First-principles data

Formula	Space group	Case	Theory	Remark	Result	measured
MgCrO4	I41/amd	-	DFT-HSE06	-	theoretical minimum direct band gap 3.292 eV	-
beta-Si3N4	-	P63 starting geometry	DFT-PBE	-	bulk modulus B 233 GPa	bulk modulus = 234 GPa (β, ceramic, hot-pressed, textured)
TiSeTe	-	sheet, on the lattice of ZrSeTe	DFT-PBE	doubtful: the gap is so narrow that the bands may be crossed or inverted	theoretical bandgap 0.02 eV	-
hexagonal antiperovskite NaBa3N	-	biaxial ε∥ = -3%, (10-10) plane	DFT-PBEsol	-	density of electronic states g(E) within roughly 0.2 eV on either side of the Fermi level 0.730 states/eV per atom; strain energy Es 6.637 meV/atom; average in-plane stress (tensile positive) -0.857 GPa	-
Ba3CdTa2O9	P-3m1, #164	under biaxial strain of +1.5% in the (0001) plane, other dimensions fixed	DFT-PBE	doubtful	orientationally averaged effective hole mass (harmonic average) 1.410 m_e	-
CoNiGeSi	Pm	-	DFT (LDA)	doubtful: it includes the strain energy of another functional's geometry	ΔHf -0.51 eV per atom	-
Ru2Ir	Immm, #71	-	DFT-PBE	-	density 15.56 g/cm^3; average nearest-neighbour interatomic distance 2.697 Å; unit cell dimension a 2.705 Å; cell parameter along the b axis 3.829 Å; lattice constant c 8.124 Å; average of the 12 shortest interatomic distances from the Ir site 2.709 Å	-
Al3P2As	Cm, #8	-	DFT (LDA)	doubtful	CBM effective mass 0.31 m_e	-
α-Ti	-	uniaxial strain ∥ [1-100]: +1%	DFT-r2SCAN	without LO-TO splitting	ω_max(Γ) 170 cm^-1	-
ZrSi2O6	C222, #21	under biaxial strain of +2.4% in the (001) plane, other dimensions fixed	DFT (LDA)	-	CBM effective mass 0.66 m_e	-
HfSi3O8	P3m1, #156	-	DFT-PBEsol	-	CBM effective mass 0.66 m_e	-
NbMo2CrN4	P2/m, #10	-	DFT-PBE	-	ΔHf -0.57 eV per atom	-
Ti3VO8	Cm, #8	biaxial ε∥ = +1%, (001) plane	MACE-MPA-0 (machine-learned potential)	-	V/N 11.9 Å³ per atom	-
AlNbN2	R-3m, #166	-	MACE-MPA-0 (machine-learned potential)	-	bulk modulus B 264 GPa	-
ScInAlN3	Cm	-	DFT-PBE	doubtful	orientationally averaged effective hole mass (harmonic average) 1.285 m_e	-
InGa3Al2P6	Cm, #8	-	GFN1-xTB (tight binding)	-	bulk modulus B 70 GPa	-
wurtzite InN	-	-	revTPSS	-	V/N 15.9 Å³ per atom	volume = 15.39 Å³/atom (diffraction)
InCuO	C2/m	-	SevenNet-0 (machine-learned potential)	without LO-TO splitting	ω_max(Γ) 661 cm^-1	-
VWSi4	Cmmm	+1% uniaxial strain along [100]	DFT-r2SCAN	-	distance from V to its farthest first-shell neighbor 2.615 Å; mean transverse strain ε_trans -0.110 %	-
WSeS	P-6m2, #187	-2.25% strain along [11-20], no Poisson relaxation	PBE+D3(BJ)	-	average nearest-neighbour interatomic distance 2.451 Å; d_min(S–first shell) 2.400 Å; distance from S to its farthest first-shell neighbor 2.422 Å	-
In3GaN4	R3m, #160	-	CHGNet 0.3.0 (machine-learned potential)	-	C44 21.93 GPa; Hill-averaged Poisson ratio 0.383; HV (empirical estimate) 4.103 GPa; speed of sound (longitudinal, polycrystalline) 4.696 km s⁻¹; vt (polycrystal) 2.043 km s⁻¹; Debye temperature from elastic constants 278.6 K	-
InScN2	P-4m2, #115	-	DFT-PBE	-	orientationally averaged effective hole mass (harmonic average) 1.157 m_e; isotropic shear modulus μ (Hill approximation) 42.97 GPa; Hill-averaged Young's modulus 115.8 GPa; C11 210.2 GPa; C12 65.25 GPa	-
MgSiAs2	Pna21, #33	-	HSE06@PBE	-	theoretical minimum direct band gap 2.261 eV	MgSiAs2 (I-42d): band gap = 1.83 eV
cubic perovskite RbMgF3	Pm-3m	-	DFT-PBE	-	density 3.933 g/cm^3; average nearest-neighbour interatomic distance 2.236 Å; unit cell dimension a 4.129 Å; average of the 12 shortest interatomic distances from the Rb site 2.920 Å	-